crystal  symmetry  case  method  remark  result  measured
SiGe  P63/mmc  -  revPBE  -  density of states within about 0.2 eV of the Fermi level 0.374 states/eV per atom; mean Fermi velocity 11.18 10⁵ m/s; energy relative to the P-3m1 structure 329.5 meV/atom  -
BiSbSTe2  R3m  +1% biaxial strain in the (0001) plane  r²SCAN+D4  -  mean electron effective mass 0.27 electron masses  -
antifluorite Mg2Pb  -  uniaxially strained by +3% along [001]  PW91  -  volume 28 Å³ per atom  unstrained Mg2Pb (Fm-3m): volume = 26.62 Å³/atom (diffraction)
Cd2Hg2STe3  Pm  +2.4% biaxial strain parallel to (100)  PET-OMAD-S+D3(BJ) (machine-learned potential)  -  volume 31 Å³ per atom  -
zinc-blende CdTe  -  uniaxially strained by +1% along [111]  PBE  -  volume 37 Å³ per atom  unstrained CdTe (F-43m): volume = 34.01 Å³/atom (diffraction)
GaBNP  P3m1  -  PBEsol  -  volume 12 Å³ per atom  -
fluorite-type GeO2  -  -  PBE  doubtful: it includes the strain energy of another functional's geometry  formation energy -0.9 eV per atom  GeO2 (phase not stated): formation enthalpy = -580 kJ/mol (298 K)
SnSi4C5  I-4m2  +1.5% equibiaxial strain in (100), other strain components zero  GFN1-xTB (tight binding)  -  mean electron effective mass 0.45 electron masses  -
iron nickel phosphide (Fe3NiP4)  Pm  uniaxially strained by +1.5% along [100]  revTPSS  -  density of states within about 0.2 eV of the Fermi level 0.367 states/eV per atom; energy relative to the unstrained cell 2.924 meV/atom; uniaxial stress, positive in tension 5.562 GPa  -
PbSnSSe  P4/mmm  -  r2SCAN  -  density 6.707 g/cm³; mean distance to the nearest neighbour 2.998 Å; lattice constant a 4.239 Å; lattice constant c 6.019 Å; mean distance from the Sn site to its 6 nearest neighbours 3.002 Å  -
molybdenum sulfide (MoS3)  -  2D sheet, εxx = +1.5%, other strain components zero, x ∥ shortest lattice vector  HSE06  doubtful: the cells may differ in a second way, such as a distortion that only some of them made, so their differences needn't come from the stated change  ionization potential 7.1 eV  -
gallium aluminum nitride (GaAl3N4)  Pm  -1% biaxial strain parallel to (010)  PBEsol  without LO-TO splitting  highest zone-center phonon frequency 736 cm⁻¹  -
Heusler Co2FeSi  -  -  SevenNet-l3i5 (machine-learned potential)  -  volume 11 Å³ per atom  -
barium aluminum silicide (BaAl2Si2)  Pnma  -  LDA  -  density of states within about 0.4 eV of the Fermi level 0.147 states/eV per atom  -
niobium oxide (Nb2O5)  Pmmn  -3% equibiaxial strain in (010), other strain components zero  PBEsol  -  calculated band gap 2.0 eV  unstrained Nb2O5 (phase not stated): band gap = 3.4 eV (approximate)
hexagonal TaB2  -  -  RPBE  -  density of states within about 0.2 eV of the Fermi level 0.329 states/eV per atom; mean Fermi velocity 8.758 10⁵ m/s  -
KHAs2O6  P2_1/c  +1.2% biaxial strain parallel to (100)  HSE06@PBE  -  calculated band gap 4.5 eV  -
Sc-Hf-Cu compound ScHfCu2  P4/mmm  uniaxially strained by +1% along [100]  PBE  -  density of states within about 0.2 eV of the Fermi level 1.141 states/eV per atom; energy relative to the unstrained cell 0.251 meV/atom; uniaxial stress, positive in tension 0.503 GPa  -
ScGe2SbTe5  P3m1  -3% equibiaxial strain in (0001), other strain components zero  LDA  -  energy relative to the unstrained cell 19.87 meV/atom; mean in-plane stress, positive in tension -4.024 GPa  -
h-BN  -  -  HSE06@PBE  -  calculated smallest direct gap 4.805 eV  BN (hexagonal (layered), P63/mmc): smallest direct gap = 6.42 eV (film, 300 K, photocurrent excitation spectroscopy)
fluorite-type PtGa2  -  -  PBE  -  volume 18 Å³ per atom  volume = 17.21 Å³/atom (diffraction)
MnBi  P63/mmc  +1.2% biaxial strain in the (0001) plane  AM05  -  volume 22 Å³ per atom  unstrained MnBi (P63/mmc): volume = 24.50 Å³/atom (diffraction)
hexagonal CdS  -  -  PBEsol  -  lattice constant a 4.118 Å; lattice constant c 6.703 Å; density 4.874 g/cm³; mean distance to the nearest neighbour 2.518 Å; shortest distance from Cd to its first shell of neighbours 2.518 Å; longest distance from Cd to its first shell of neighbours 2.523 Å  a = 4.136, c = 6.714 Å, density = 4.82 g/cm³ (300 K)
AuSbTeSe  R3m  -  LDA  -  density of states within about 0.2 eV of the Fermi level 0.342 states/eV per atom; mean Fermi velocity 8.735 10⁵ m/s  -
AgNS2  Imm2  pressurized to 2 GPa  r²SCAN+D3(BJ)  -  longest distance from Ag to its first shell of neighbours 2.125 Å; change in volume -5.953 %  -
cadmium tin oxide (CdSnO3)  Cm  +2% biaxial strain parallel to (100)  PBE  -  longest distance from Cd to its first shell of neighbours 2.339 Å; strain normal to the (100) plane -1.544 %  -
Pd-Al compound PdAl  R-3m  lattice fixed to that of AuAl  PBEsol  -  elastic constant C13 62.26 GPa; elastic constant C33 209.6 GPa; elastic constant C44 37.83 GPa; Poisson's ratio (Hill average) 0.333; longitudinal speed of sound in a polycrystal 4.126 km/s; transverse speed of sound in a polycrystal 2.065 km/s  -
cadmium antimonide (CdSb)  Pbca  +0.75% biaxial strain parallel to (001)  LDA  -  volume 28 Å³ per atom  unstrained CdSb (Pbca): volume = 28.46 Å³/atom (diffraction)
GeSb2S4  R-3m  -1% biaxial strain parallel to (0001)  r2SCAN  -  density of states within about 0.2 eV of the Fermi level 0.333 states/eV per atom  -
AuCuSn2  Imm2  -  r2SCAN  -  density of states within about 0.4 eV of the Fermi level 0.328 states/eV per atom  -
tin lead silicide (Sn2Pb7Si)  R3m  -  PBE  -  density 7.145 g/cm³; mean distance to the nearest neighbour 2.902 Å; lattice constant a 4.813 Å; lattice constant c 59.63 Å; mean distance from the Pb site to its 4 nearest neighbours 2.987 Å  -
Ba3SnTa2O9  P-3m1  -  MACE-MPA-0 (machine-learned potential)  -  lowest optical phonon at the zone centre (negative if imaginary) -100.6 cm⁻¹  -